Simulation summary

Calculations on Sb4Se3 in R-3m, No. 166 (-1% axial strain in the [1-100] direction) with HSE06+D3(BJ) yield a calculated band gap of 0.0 eV. With Stillinger-Weber (force field), we obtain for CdZn5S4Se2 in P3m1, No. 156 (under +1.12% shear between [11-20] and [1-100]) an energy relative to the unstrained cell of 0.275 meV/atom and a shear stress of 0.370 GPa. Calculations on TaRu3Al2 in P4/mmm with LDA yield a volume of 14 Å³/atom. With HSE06, we obtain for PdCuPO in P4/nmm a lowest optical phonon at the zone centre (negative if imaginary) of 26.21 cm⁻¹. With HSE06, we obtain for LiHSe in Cc, No. 9 (-1.6% axial strain in the [001] direction) a longest distance from H to its first shell of neighbours of 1.467 Å and a mean transverse strain of 0.418 %. With PBEsol, we obtain for BeZnSnPbAs4 in I-4, No. 82 a volume of 24 Å³/atom. Calculations on K6OTe2 in P-3m1, No. 164 with PBEsol (remark: doubtful: two programs disagree under PBEsol) yield a lowest optical phonon at the zone centre (negative if imaginary) of 34.37 cm⁻¹. With SCAN, we obtain for NaAu3TiTe4 in P-43m, No. 215 a mean electron mass of 0.19 m_e. With r²SCAN, we obtain for In4GaAs2P3 in R3m, No. 160 (remark: doubtful) a mean lattice thermal conductivity at 300 K of 17.23 W/(m K), a lattice thermal conductivity along the c axis at 300 K of 13.46 W/(m K) and a mean lattice thermal conductivity at 300 K with a single isotope of each element of 17.31 W/(m K). Calculations on TaGa2Al3 in P-4m2, No. 115 with HISS yield a density of states within about 0.2 eV of the Fermi level of 0.348 states/eV per atom. With vdW-DF2, we obtain for LaScIr in P4/nmm, No. 129 a volume of 25 Å³/atom. With MACE-MPA-0 (machine-learned potential), we obtain for RuSn4P4 in P1, No. 1 an energy of formation of -0.1 eV/atom. With r²SCAN, we obtain for NaSnSb in R3m, No. 160 a density of 4.558 g/cm³, a mean distance to the nearest neighbour of 3.034 Å, a lattice constant a of 4.315 Å, a lattice constant c of 17.86 Å and a mean distance from the Na site to its 14 nearest neighbours of 3.815 Å. Calculations on AcCuOTe in P4/nmm, No. 129 with HSE06 yield a volume of 22 Å³/atom. Calculations on YScO4 in Cm, No. 8 (P = 9 GPa) with PBEsol yield a volume of 11 Å³/atom. Calculations on Sr4SbCl5 in Immm, No. 71 with BLYP yield a mean electron mass of 0.38 m_e. Calculations on CuGa3P2S2 in P-4m2, No. 115 with PBEsol yield a mean electron mass of 0.12 m_e. With r²SCAN, we obtain for InGa2Al3Sb6 in P3m1 (+2% biaxial strain in the (11-20) plane) a lowest optical phonon at the zone centre (negative if imaginary) of 29.15 cm⁻¹. Calculations on Y2GaSi in Pm, No. 6 with r²SCAN yield a volume of 23 Å³/atom. With SevenNet-0 (machine-learned potential), we obtain for Zr2VN3 in Amm2, No. 38 a volume of 11 Å³/atom. Calculations on Ir10NiPt in I4/mmm, No. 139 with PBEsol yield a bulk modulus of 361 GPa. Calculations on ZrW2S5Se in Cm, No. 8 (P = 3 GPa) with GFN1-xTB (tight binding) (remark: doubtful: it relaxed to a cell whose proportions differ from the given one's by over 8%) yield a lowest optical phonon at the zone centre (negative if imaginary) of 65.64 cm⁻¹. Calculations on KScO2 in P6_3/mmc, No. 194 (with the lattice vectors of KLuO2) with HSE06+BSE yield a binding energy of the lowest direct exciton of 0.831 eV, an energy of the lowest bright exciton of 4.808 eV and a refractive index at 589 nm with excitons of 2.050. Calculations on MgMnNi4Au2N2 in I4/mmm with MACE-MPA-0 (machine-learned potential) (remark: not the ground state) yield a transverse speed of sound in a polycrystal of 2.461 km/s and an elastic Debye temperature of 358.1 K. With rMS-RPBEl, we obtain for In2BP3 in Imm2, No. 44 a volume of 21 Å³/atom. With HSE06, we obtain for GeO2 in Pna2_1, No. 33 (-0.5% axial strain in the [100] direction) a calculated band gap of 5.7 eV. As measured, unstrained GeO2 (rutile, P42/mnm) has a band gap of 4.68 eV (10 K, optical absorption). Calculations on Sr2Bi2O7 in Imma (-2.4% uniaxial strain along [001]) with PBEsol yield a lowest optical phonon at the zone centre (negative if imaginary) of 32.51 cm⁻¹. Calculations on SbTeI in P3m1, No. 156 with r2SCAN+D4 yield a volume of 37 Å³/atom. Experiment gives SbTeI (C2/m) a volume of 34.63 Å³/atom (diffraction). Calculations on Mg2Zn2STe2Se in Pm, No. 6 with HSE06 yield a calculated band gap of 1.8 eV. Calculations on NbIr3 in P6_3/mmc, No. 194 with HSE06 yield a volume of 15 Å³/atom. When NbIr3 (Pm-3m) is measured, the volume is 14.72 Å³/atom (diffraction). With r²SCAN, we obtain for In2GaAsSb2 in P-4m2, No. 115 (P = 4 GPa) (remark: without LO-TO splitting) a top optical phonon of 236 cm-1. With LDA, we obtain for Li2BeGeSe4 in I-4, No. 82 a mean electron mass of 0.68 m_e.